Simulation summary

crystal; symmetry; case; functional; theoretical band gap E_g [eV]; experiment
1T-hafnium diselenide; -; -; HSE06+D3(BJ); 1.16; band gap 1.13 eV (CdI2 type, indirect, optical absorption)
Al6CuRu2; P-3m1; -; HSE; 0.00; -
HgBr2 (mercuric bromide); Cmc21; -; HSE06+D3(BJ); 3.42; band gap 3.3 eV
Al3BN4; P-43m; under biaxial strain of +0.5% in the (110) plane; LDA; 3.21; -